Task: estimate the PET-OMAD-S (machine-learned potential) result for Cu₂MgSiS₄ [I4̄2m] (remark: without LO-TO splitting).
Answer: highest zone-center phonon frequency 501 cm-1

Task: estimate the DFT-HSE06 result for Na4Be4As3P [Imm2].
Answer: calculated band gap 1.89 eV

Q: What does PET-OMAD-S (machine-learned potential) give for white tin (Sn) ((110) biaxial strain, ε = +2%)?
A: The volume is 27.4 Å³/atom.
Measurements on unstrained Sn (I41/amd) find a volume of 27.06 Å³/atom (298 K, diffraction).

Q: What does Stillinger-Weber (force field) give for Cd2Zn3SeTe4 [R3m]?
A: The lowest optical phonon at the zone centre (negative if imaginary) is 31.77 cm⁻¹.

Task: estimate the SCAN+rVV10 result for MgBaB₂O₅ [C2].
Answer: calculated band gap 5.00 eV

Task: estimate the PBEsol+D3(BJ) result for MgB₂C₂ [I4/mcm].
Answer: formation energy -0.02 eV/atom

Task: estimate the DFT-r2SCAN result for LiAuPbTe2 [P2/c].
Answer: density 7.382 g/cm³, mean distance to the nearest neighbour 2.775 Å, lattice constant a 7.768 Å, lattice constant b 4.915 Å, lattice constant c 7.993 Å and β of the conventional cell 100.8 °

Task: estimate the DFT-HSE06 result for AuIr₂Ta [Immm].
Answer: volume 15.5 Å³/atom

Q: What does DFT-HSE06 give for FeB2 [P6/mmm] (on the lattice of MoB2)?
A: The calculated band gap is 0.00 eV.

Task: estimate the DFT-r2SCAN result for Pt₅Sr [P6/mmm] ((101̄0) biaxial strain, ε = +2.4%).
Answer: volume 19.2 Å³/atom
Measurements on unstrained Pt5Sr (P6/mmm) find a volume of 18.35 Å³/atom (diffraction).

Task: estimate the PET-MAD-S 1.6 (machine-learned potential) result for tetragonal MoBaO₄.
Answer: mean lattice thermal conductivity at 300 K 2.487 W/(m K), lattice thermal conductivity across the c axis at 300 K 2.704 W/(m K), lattice thermal conductivity along the c axis at 300 K 2.054 W/(m K) and mean lattice thermal conductivity at 300 K with a single isotope of each element 2.507 W/(m K)

Task: estimate the DFT-r2SCAN result for AuFeF₆ [R3̄] ((101̄0) biaxial strain, ε = -0.8%) (remark: without LO-TO splitting).
Answer: highest zone-center phonon frequency 514 cm-1

Q: What does optB88-vdW give for IrCo₂ [P6̄m2] (remark: not the ground state)?
A: The density of states within about 0.2 eV of the Fermi level is 1.409 states/eV per atom, the spin polarisation near the Fermi level is 1.62 % and the largest spin moment on one atom is 1.660 μB.

Task: estimate the HSE06+D3(BJ) result for La₃N₂ [R3̄m] (using the Y₃N₂ cell parameters).
Answer: density of states within about 0.2 eV of the Fermi level 0.258 states/eV per atom

Q: What does MACE-MPA-0 (machine-learned potential) give for Cd₂Pb₃S₃Te₂ [R3m]?
A: The elastic constant C44 is 19.49 GPa, the Poisson's ratio (Hill average) is 0.407, the longitudinal speed of sound in a polycrystal is 2.907 km/s, the transverse speed of sound in a polycrystal is 1.151 km/s and the elastic Debye temperature is 128.6 K.

Task: estimate the MACE-MPA-0 (machine-learned potential) result for TiNb2AlC3 [R3m] (remark: without LO-TO splitting).
Answer: highest zone-center phonon frequency 593 cm-1

Q: What does vdW-DF-cx give for IrPtAl2 [Cmmm]?
A: The formation energy is -0.93 eV/atom.

Q: What does DFT-PBEsol give for ScCu2 [P6/mmm]?
A: The density of states within about 0.2 eV of the Fermi level is 0.721 states/eV per atom, the mean Fermi velocity is 4.470 10⁵ m/s, the Drude plasma energy (mean over directions) is 5.526 eV, the Drude plasma energy (in the basal plane) is 5.988 eV, the Drude plasma energy (along c) is 4.460 eV and the resistivity times mean free path, ρλ (mean over directions) is 8.513 10⁻¹⁶ Ω m².

Q: What does MS0 give for PdBaGe₃ [I4mm] (-1% strain applied along the [110] axis)?
A: The volume is 21.4 Å³/atom.

Task: estimate the DFT-r2SCAN result for PdSe₂F [C222₁] (remark: without LO-TO splitting).
Answer: highest zone-center phonon frequency 313 cm-1

Task: estimate the PET-OMAD-S (machine-learned potential) result for AlSc₂N₃ [Immm].
Answer: bulk modulus 215 GPa

Task: estimate the DFT-HSE06 result for Sc₂O₃ [Immm].
Answer: volume 12.5 Å³/atom
Measurements on Sc2O3 (Ia-3) find a volume of 11.80 Å³/atom (diffraction).

Task: estimate the r²SCAN+D3(BJ)-ATM result for Na2SnTeO6 [R3] (remark: without LO-TO splitting).
Answer: highest zone-center phonon frequency 683 cm-1

Q: What does DFT-PBEsol give for Zn₄HgCdS₆ [P3m1]?
A: The volume is 21.0 Å³/atom.

Q: What does Hartree-Fock give for NaAlO2 [P41212]?
A: The calculated band gap is 13.80 eV.

Q: What does DFT-r2SCAN give for Zn₂AgAu₂Ca [P3̄m1]?
A: The lowest optical phonon at the zone centre (negative if imaginary) is 57.88 cm⁻¹.

Task: estimate the DFT-r2SCAN result for Ta2NiIrPt2Zn2 [C222] (-1.6% biaxial strain in the (001) plane).
Answer: lattice constant a 5.534 Å, lattice constant b 7.272 Å, lattice constant c 5.720 Å, density 16.36 g/cm³, mean distance to the nearest neighbour 2.678 Å and shortest distance from Pt to its first shell of neighbours 2.666 Å

Task: estimate the DFT-HSE06 result for HfZrGe₂Sb₂ [P4mm].
Answer: formation energy -0.62 eV/atom

Q: What does optB88-vdW give for InAgPtSc [F4̄3m]?
A: The density of states within about 0.2 eV of the Fermi level is 0.549 states/eV per atom and the mean Fermi velocity is 5.482 10⁵ m/s.

Q: What does DFT-PBEsol give for BeZn4Se2Te3 [Cm] (at 2 GPa) (remark: without LO-TO splitting)?
A: The highest zone-center phonon frequency is 502 cm-1.

Task: estimate the HSEsol result for SnNiZr₄ [I422] (using the Zr₄NiGe cell parameters).
Answer: calculated band gap 0.00 eV

Q: What does r²SCAN-L give for Na2ScInI4Br2 [P-1]?
A: The hole mass (harmonic mean over directions) is 1.501 m_e.